First-principles data

| compound | space group | case | method | remark | result | experiment |
|---|---|---|---|---|---|---|
| alpha-B₆O | - | - | r²SCAN+rVV10 | - | equilibrium crystal shape (ECS) elongation 1.063; flatness of the equilibrium crystal habit 1; proportion of the equilibrium particle surface occupied by the dominant facet type 41 %; weighted surface energy of the Wulff shape 3.17 J m-2; ΔEf (5 nm particle) -0.573 eV/atom; Wulff crystal sphericity 0.94 | - |
| antiperovskite Co₃InN | - | - | r²SCAN | - | max. atomic moment 1.09 μB; μ0M 0.69 T; absolute spin polarisation at the Fermi level 51 %; E(lowest non-FM order) − E(FM) 82 meV per magnetic atom | - |
| δ-NiIn | Pm-3m | (221) surface, no spin | r²SCAN | - | vacuum work function 4.5 eV | - |
| Mn₂TaSe₆ | P3̄1m | - | r²SCAN | - | max. atomic moment 3.61 μB; μ0M 0.39 T; absolute spin polarisation at the Fermi level 100 %; E(lowest non-FM order) − E(FM) 17 meV per magnetic atom | - |
| KCu2VS4 | Ama2 | - | HSE | - | magnetic moment 0.0 μ_B/atom | - |
| KMgBi | P4/nmm | start: HSE06 | GW (G₀W₀@HSE06) | - | theoretical band gap 1.3 eV | band gap = 0.02 eV (single crystal, 5.2 K, scanning tunnelling spectroscopy) |
| K₄Zr₅O₁₂ | P3̄m1 | - | a fit to the RPA's screening (on r²SCAN's bands) | - | range-separation parameter of the model dielectric function 1.38 Å⁻¹ | - |
| RbCuO | I4/mmm | - | HSE | - | theoretical direct band gap 2.75 eV; theoretical band gap in the presence of spin-orbit coupling 2.73 eV | - |
| chalcopyrite ZnSnAs₂ | - | (110) slab | r²SCAN+rVV10 | on (110), S next to Sn, H to As | activation energy for H₂S* dissociation (this run's DFT functional) 0.11 eV; energy of the H₂S splitting transition state in the functional used for this attempt -0.75 eV; energy of side-by-side H₂S dissociation products with the DFT functional chosen for the trial -1.38 eV | - |
| ZrPd₂Cu | Pmmn | - | r²SCAN | - | magnetic moment 0.0 μ_B/atom | - |
| La₅As₄Se | Immm | (001) slab | r²SCAN+rVV10 | - | vacuum work function 2.5 eV | - |
| In₂AlN₃ | Cmc2₁ | - | r²SCAN | - | cell volume per atom 14 A^3/atom | - |
| YFe₂ | P6₃/mmc | - | r²SCAN | - | cell volume per atom 17 A^3/atom | - |
| Ni3B | Pnma | interstitial O | DFT-LDA | - | E_bind (single O interstitial) -0.15 eV; relaxation volume of one O interstitial 7.9 Å^3; net spin moment change of the simulation cell after inserting one oxygen atom 0.00 μB | - |
| α-As₄S₄ | - | - | r²SCAN+rVV10 | - | D_calc 3.60 g/cm3; ΔE vs. competing phases 22 meV/atom; E_coh per atom 3.21 eV/atom | density = 3.6 g/cm³ (realgar, given as specific gravity) |
| Na₂Ni₂C₁₂O₁₂·2H₂O | P2₁/c | - | HSE | - | theoretical direct band gap 4.39 eV | - |
| half-Heusler MgCuSb | - | (110) slab | r²SCAN | on (110), N next to Cu and Mg, H to Sb | r2SCAN dissociative adsorption energy of NH₃ (adjacent fragments) -0.43 eV | - |
| Fe₃Ni₂₀B₆ | Fm3̄m | - | r²SCAN | - | D_calc 8.37 g/cm3; ΔE vs. competing phases -8 meV/atom; E_coh per atom 5.21 eV/atom; DOS at the Fermi level 0.52 per eV per atom | - |
| CoNi3Si8 | Pm-3m | no spin | r²SCAN | - | cell volume per atom 13 A^3/atom | - |
| Mg₄PdGa₃ | Pmm2 | (110) slab | r²SCAN | - | surface energy γ 0.8 J m-2 | - |
| SrGaH5 | Pnma | - | HSE | - | theoretical direct band gap 4.74 eV; theoretical band gap in the presence of spin-orbit coupling 4.60 eV | - |
| Sc₃SiC | P4/mbm | - | r²SCAN | - | ΔEf -0.8 eV/atom | - |
| LiBi₄Cu₃W₈O₃₂ | P1̄ | - | HSE | - | ΔEf -1.8 eV/atom | - |
| YPd | Cmcm | (101) slab | r²SCAN | - | surface energy γ 1.2 J m-2 | - |